Computed values

Co<sub>4</sub>Fe<sub>3</sub>Si (Im-3m, cubic) was studied in r²SCAN, where its largest atomic moment equals 3.10 μB, its magnetisation equals 2.02 T, its size of the spin polarisation at Fermi level equals 8 % and its lead of parallel spins over the best other order equals 197 meV per magnetic atom.

HfNiLa<sub>2</sub>O<sub>6</sub> (P2<sub>1</sub>/c, monoclinic) was studied in r2SCAN+U, where its largest atomic moment equals 1.71 μB, its magnetisation equals 0.00 T and its lead of parallel spins over the best other order equals -3 meV per magnetic atom.

V<sub>2</sub>LiO<sub>5</sub> (Pnma, orthorhombic) was studied in r2SCAN+U, where its largest atomic moment equals 0.63 μB, its magnetisation equals 0.00 T and its lead of parallel spins over the best other order equals -5 meV per magnetic atom.

Within r²SCAN, SrN<sub>2</sub> (strontium diazenide) (I4/mmm, tetragonal) is found to have a largest atomic moment of 0.27 μB, a magnetisation of 0.00 T, a size of the spin polarisation at Fermi level of 0.00 % and a lead of parallel spins over the best other order of -65 meV per magnetic atom.

Within r²SCAN, Au<sub>3</sub>Mn (Pm-3m, cubic) is found to have a largest atomic moment of 4.40 μB, a magnetisation of 0.00 T, a size of the spin polarisation at Fermi level of 0.00 % and a lead of parallel spins over the best other order of -76 meV per magnetic atom.

Within r2SCAN+U, FeGaRh2O6 (R3) is found to have a largest atomic moment of 3.90 μB, a magnetisation of 0.00 T and a lead of parallel spins over the best other order of -1.6 meV per magnetic atom.

GdLu3O6 (Pm) was studied in r²SCAN (remark: the magnetic order is undecided), where its largest atomic moment equals 6.84 μB, its magnetisation equals 0.21 T and its lead of parallel spins over the best other order equals -2 meV per magnetic atom.

Within r²SCAN, VBeSi (P63/mmc) is found to have a largest atomic moment of 1.10 μB, a magnetisation of 0.42 T and a size of the spin polarisation at Fermi level of 22 %.

NbSr<sub>2</sub>O<sub>4</sub> (I4/mmm, tetragonal) was studied in r2SCAN+rVV10, where its largest atomic moment equals 0.31 μB, its magnetisation equals 0.00 T, its size of the spin polarisation at Fermi level equals 0.00 % and its lead of parallel spins over the best other order equals -8 meV per magnetic atom.

La<sub>4</sub>COBr<sub>2</sub> (P-3m1, trigonal) was studied in r²SCAN (remark: the magnetic order is undecided), where its largest atomic moment equals 0.07 μB, its magnetisation equals 0.03 T and its size of the spin polarisation at Fermi level equals 32 %.

Cr<sub>4</sub>AlLiO<sub>8</sub> (F-43m, cubic) was studied in r2SCAN+U, where its largest atomic moment equals 2.38 μB, its magnetisation equals 0.00 T and its lead of parallel spins over the best other order equals -50 meV per magnetic atom.

Within r²SCAN, Mn6Co5Ge (Cmmm) is found to have a largest atomic moment of 3.23 μB, a magnetisation of 2.13 T, a size of the spin polarisation at Fermi level of 12 % and a lead of parallel spins over the best other order of 75 meV per magnetic atom.

Within r2SCAN+D4, Y<sub>3</sub>N<sub>2</sub> (R-3m, rhombohedral) is found to have a largest atomic moment of 0.08 μB, a magnetisation of 0.00 T and a size of the spin polarisation at Fermi level of 0.00 %.

ScTi(BO3)2 (P2/c) was studied in HSE06 (remark: the magnetic order is undecided), where its largest atomic moment equals 0.74 μB, its magnetisation equals 0.12 T and its lead of parallel spins over the best other order equals 0.0 meV per magnetic atom.

BaAl2VO6 (Cmc21) was studied in r2SCAN+U (remark: the magnetic order is undecided), where its largest atomic moment equals 0.76 μB, its magnetisation equals 0.09 T and its lead of parallel spins over the best other order equals 0.0 meV per magnetic atom.

Within r²SCAN, Ni<sub>4</sub>Hg<sub>4</sub>OF<sub>13</sub> (F-43m, cubic) is found to have a largest atomic moment of 1.71 μB, a magnetisation of 0.00 T, a size of the spin polarisation at Fermi level of 0.00 % and a lead of parallel spins over the best other order of -23 meV per magnetic atom.

Within r²SCAN, Zn4NiS5 (C2) is found to have a largest atomic moment of 1.43 μB and a magnetisation of 0.00 T.

V<sub>5</sub>Ca<sub>2</sub>O<sub>14</sub> (P1, triclinic) was studied in r2SCAN+U (remark: the magnetic order is undecided), where its largest atomic moment equals 0.75 μB, its magnetisation equals 0.04 T and its lead of parallel spins over the best other order equals 0.0 meV per magnetic atom.

Within r2SCAN+U, V<sub>3</sub>FeO<sub>8</sub> (P1, triclinic) is found to have a largest atomic moment of 3.95 μB, a magnetisation of 0.29 T and a lead of parallel spins over the best other order of -35 meV per magnetic atom.

Mn<sub>2</sub>LaNaAs<sub>2</sub>O (P4/nmm, tetragonal) was studied in r²SCAN, where its largest atomic moment equals 3.92 μB, its magnetisation equals 0.00 T and its lead of parallel spins over the best other order equals -473 meV per magnetic atom.

Within r2SCAN+rVV10, Mn<sub>2</sub>BaOTe<sub>2</sub> (Pmmn, orthorhombic) is found to have a largest atomic moment of 3.66 μB, a magnetisation of 0.00 T and a lead of parallel spins over the best other order of -196 meV per magnetic atom.

ZnCu<sub>2</sub>Rb<sub>3</sub>F<sub>9</sub> (Cmcm, orthorhombic) was studied in r²SCAN, where its largest atomic moment equals 0.73 μB, its magnetisation equals 0.00 T and its lead of parallel spins over the best other order equals -30 meV per magnetic atom.

Experiment gives TcSrO3 (Pnma) an ordered moment of 2.13 μB (for Tc, at a low temperature). Within r²SCAN, TcSrO<sub>3</sub> (Pm-3m, cubic) is found to have a largest atomic moment of 1.46 μB, a magnetisation of 0.00 T and a lead of parallel spins over the best other order of -440 meV per magnetic atom.

Co<sub>8</sub>As (I4/mmm, tetragonal) was studied in r²SCAN, where its largest atomic moment equals 1.89 μB, its magnetisation equals 1.65 T, its size of the spin polarisation at Fermi level equals 63 % and its lead of parallel spins over the best other order equals 160 meV per magnetic atom.